Computed values

GaAl7N8 in Cm, at 2.5 GPa / DFT (PBEsol) / lattice constant a: 11.34 Å / lattice constant b: 3.110 Å / lattice constant c: 10.77 Å / density: 3.682 g/cm³ / mean distance to the nearest neighbour: 1.886 Å / shortest distance from Al to its first shell of neighbours: 1.876 Å
rock-salt sodium fluoride in No. 225 / DFT (PBE) / lattice constant a: 4.716 Å / density: 2.659 g/cm³ / mean distance to the nearest neighbour: 2.358 Å / shortest distance from Na to its first shell of neighbours: 2.358 Å / longest distance from Na to its first shell of neighbours: 2.358 Å; vs measured: a = 4.62 Å (298 K, x-ray diffraction), density 2.79 g/cm³ (293 K)
NbVO5 in No. 8 / DFT (PBEsol) / lattice constant a: 12.28 Å / lattice constant b: 3.699 Å / lattice constant c: 3.999 Å / density: 4.093 g/cm³ / mean distance to the nearest neighbour: 1.765 Å / β of the conventional cell: 90.80 °
TaWSe4 in No. 187 / PBE+D3(BJ) / lattice constant a: 3.363 Å / lattice constant c: 12.55 Å / density: 9.195 g/cm³ / mean distance to the nearest neighbour: 2.565 Å; vs measured: W0.50Ta0.50Se2 (alloy, CdCl2 type, R-3m): density 8.999 g/cm³ (powder, X-ray density)
ordered Sn0.3Ge0.6Si0.1 in No. 160, -0.5% (0001) biaxial strain / DFT (PBEsol) / lattice constant a: 4.167 Å / lattice constant c: 51.38 Å / density: 5.286 g/cm³ / mean distance to the nearest neighbour: 2.510 Å / shortest distance from Si to its first shell of neighbours: 2.402 Å / longest distance from Si to its first shell of neighbours: 2.569 Å
MoReS3Se in No. 156, +1.2% (0001) biaxial strain / PBE+D3(BJ) / lattice constant a: 3.210 Å / lattice constant c: 24.13 Å / density: 7.056 g/cm³ / mean distance to the nearest neighbour: 2.421 Å / shortest distance from S to its first shell of neighbours: 2.369 Å / longest distance from S to its first shell of neighbours: 2.414 Å
tetragonal lead titanate / rVV10 / lattice constant a: 3.895 Å / density: 7.445 g/cm³ / mean distance to the nearest neighbour: 2.017 Å; vs measured: a = 3.899, c = 4.153 Å (tetragonal perovskite, 298 K), density 7.72 g/cm³ (ceramic)
La2YAl3O9 in Cmmm / DFT (PBE) / lattice constant a: 5.341 Å / lattice constant b: 16.01 Å / lattice constant c: 3.774 Å / density: 6.090 g/cm³ / mean distance to the nearest neighbour: 2.035 Å
ordered W0.5Mo0.5Se1.5Te0.5 in No. 156, +1% (0001) biaxial strain / PBE+D3(BJ) / lattice constant a: 3.361 Å / lattice constant c: 25.86 Å / density: 8.460 g/cm³ / mean distance to the nearest neighbour: 2.570 Å / shortest distance from Te to its first shell of neighbours: 2.699 Å / longest distance from Te to its first shell of neighbours: 2.708 Å
Li2NbBiO6 in R3, +1.2% biaxial strain in the (0001) plane / DFT (PBE) / lattice constant a: 5.469 Å / lattice constant c: 14.54 Å / density: 5.445 g/cm³ / mean distance to the nearest neighbour: 2.041 Å / shortest distance from Li to its first shell of neighbours: 2.157 Å / longest distance from Li to its first shell of neighbours: 2.319 Å
ordered Hf0.5Ti1.5CN in No. 25, under uniaxial strain of +1.5% in the [010] direction / DFT (PBEsol) / lattice constant a: 3.066 Å / lattice constant b: 4.382 Å / lattice constant c: 6.141 Å / density: 7.528 g/cm³ / mean distance to the nearest neighbour: 2.144 Å / shortest distance from C to its first shell of neighbours: 2.115 Å
Mn6RuPdN2 in No. 123, +0.75% (001) biaxial strain / DFT (PBE) (remark: doubtful) / lattice constant a: 3.907 Å / lattice constant c: 7.743 Å / density: 7.938 g/cm³ / mean distance to the nearest neighbour: 2.098 Å / shortest distance from Mn to its first shell of neighbours: 1.933 Å / longest distance from Mn to its first shell of neighbours: 1.960 Å
ZnAl2O4 spinel in Fd-3m / DFT-LDA / lattice constant a: 8.025 Å / density: 4.712 g/cm³ / mean distance to the nearest neighbour: 1.906 Å; vs measured: a = 8.079 Å (polycrystal, powder X-ray diffraction), density 4.58 g/cm³ (spinel)
CdSn5O6 in No. 8, 10 GPa / r2SCAN+D3(BJ) / lattice constant a: 9.933 Å / lattice constant b: 5.229 Å / lattice constant c: 6.796 Å / density: 7.644 g/cm³ / mean distance to the nearest neighbour: 2.141 Å / mean distance from the Cd site to its 4 nearest neighbours: 2.281 Å
graphite (carbon) in No. 194, -0.5% (0001) biaxial strain / r2SCAN+rVV10 / lattice constant a: 2.445 Å / lattice constant c: 6.664 Å / density: 2.312 g/cm³ / mean distance to the nearest neighbour: 1.412 Å / shortest distance from C to its first shell of neighbours: 1.412 Å / longest distance from C to its first shell of neighbours: 1.412 Å; vs measured: unstrained C (2H graphite, P63/mmc): a = 2.46, c = 6.708 Å; unstrained C (graphite, P63/mmc): density 2.22 g/cm³ (293 K)
GeSi2C2 in No. 160, 3 GPa / rev-vdW-DF2 / lattice constant a: 2.887 Å / lattice constant c: 52.00 Å / density: 4.056 g/cm³ / mean distance to the nearest neighbour: 1.902 Å / shortest distance from Si to its first shell of neighbours: 1.807 Å / longest distance from Si to its first shell of neighbours: 1.958 Å
SnBi2P2I2 in No. 160, 6 GPa / PBE+D3(BJ) / lattice constant a: 3.788 Å / lattice constant c: 43.01 Å / density: 7.947 g/cm³ / mean distance to the nearest neighbour: 2.849 Å / shortest distance from Bi to its first shell of neighbours: 2.652 Å / longest distance from Bi to its first shell of neighbours: 3.296 Å
Co4GeSi3 in R3 / DFT (PBEsol) / lattice constant a: 6.271 Å / lattice constant c: 7.733 Å / density: 7.427 g/cm³ / mean distance to the nearest neighbour: 2.320 Å
Er4SmNi2Bi in I4/mcm / DFT (PBE) / lattice constant a: 7.675 Å / lattice constant c: 13.43 Å
HfTi6N7 in No. 139 / r2SCAN meta-GGA / lattice constant a: 3.034 Å / lattice constant c: 30.04 Å / density: 6.769 g/cm³ / mean distance to the nearest neighbour: 2.105 Å / shortest distance from Hf to its first shell of neighbours: 2.146 Å / longest distance from Hf to its first shell of neighbours: 2.210 Å
MnCoPd2 in No. 47 / DFT (PBE) / lattice constant a: 2.769 Å / lattice constant b: 3.721 Å / lattice constant c: 5.468 Å / density: 9.631 g/cm³ / mean distance to the nearest neighbour: 2.681 Å
SiO2 (silica) in No. 139, 6 GPa / DFT (PBEsol) / lattice constant a: 8.813 Å / lattice constant c: 5.223 Å / density: 1.968 g/cm³ / mean distance to the nearest neighbour: 1.590 Å / shortest distance from O to its first shell of neighbours: 1.587 Å / longest distance from O to its first shell of neighbours: 1.596 Å; vs measured: SiO2 (amorphous, fused quartz glass) at ambient pressure: density 2.2 g/cm³ (293 K)
ordered Ge0.5Si0.5S2 in No. 82, under uniaxial strain of +3% in the [001] direction / DFT (PBE) / lattice constant a: 5.630 Å / lattice constant c: 9.171 Å / density: 2.616 g/cm³ / mean distance to the nearest neighbour: 2.172 Å / shortest distance from Si to its first shell of neighbours: 2.153 Å / longest distance from Si to its first shell of neighbours: 2.153 Å
VWS4 in No. 187, 1 GPa / PBE+D3(BJ) / lattice constant a: 3.140 Å / lattice constant c: 11.72 Å / density: 6.027 g/cm³ / mean distance to the nearest neighbour: 2.372 Å / mean distance from the V site to its 6 nearest neighbours: 2.342 Å
YFe2Cu5Al5 in Cm / DFT (PBE) / lattice constant a: 10.13 Å / lattice constant b: 8.538 Å / lattice constant c: 4.938 Å / β of the conventional cell: 119.0 °
ordered ZnS0.5Se0.5 in No. 156, +1.5% (0001) biaxial strain / DFT (PBEsol) / lattice constant a: 3.944 Å / lattice constant c: 18.91 Å / density: 4.729 g/cm³ / mean distance to the nearest neighbour: 2.369 Å / shortest distance from S to its first shell of neighbours: 2.321 Å / longest distance from S to its first shell of neighbours: 2.381 Å
Ga2AlN3 in Immm, -0.5% uniaxial strain along [001] / r2SCAN meta-GGA / lattice constant a: 2.943 Å / lattice constant b: 4.175 Å / lattice constant c: 8.796 Å / density: 6.405 g/cm³ / mean distance to the nearest neighbour: 2.059 Å / shortest distance from N to its first shell of neighbours: 2.041 Å
TaNbO5 in No. 6, under uniaxial strain of +2% in the [001] direction / DFT (PBEsol) / lattice constant a: 3.830 Å / lattice constant b: 3.850 Å / lattice constant c: 6.912 Å / density: 6.086 g/cm³ / mean distance to the nearest neighbour: 1.919 Å / shortest distance from O to its first shell of neighbours: 1.873 Å
TiSi2O6 in No. 21, under uniaxial strain of +1% in the [100] direction / DFT (PBEsol) / lattice constant a: 5.205 Å / lattice constant b: 9.413 Å / lattice constant c: 5.791 Å / density: 2.341 g/cm³ / mean distance to the nearest neighbour: 1.644 Å / shortest distance from Si to its first shell of neighbours: 1.621 Å
ordered InTe0.25Se0.5S0.25 in No. 156 / PBE+D3(BJ) / lattice constant a: 4.057 Å / lattice constant c: 16.71 Å / density: 5.415 g/cm³ / mean distance to the nearest neighbour: 2.673 Å
LuYAl2O6 in P4/mmm / DFT (PBEsol) / lattice constant a: 3.674 Å / lattice constant c: 7.348 Å / density: 6.928 g/cm³ / mean distance to the nearest neighbour: 1.987 Å / shortest distance from O to its first shell of neighbours: 1.831 Å / longest distance from O to its first shell of neighbours: 1.843 Å
HfNbO4 in No. 115, 15 GPa / DFT (PBEsol) / lattice constant a: 3.483 Å / lattice constant c: 4.893 Å / density: 9.382 g/cm³ / mean distance to the nearest neighbour: 2.050 Å / shortest distance from Hf to its first shell of neighbours: 2.059 Å / longest distance from Hf to its first shell of neighbours: 2.225 Å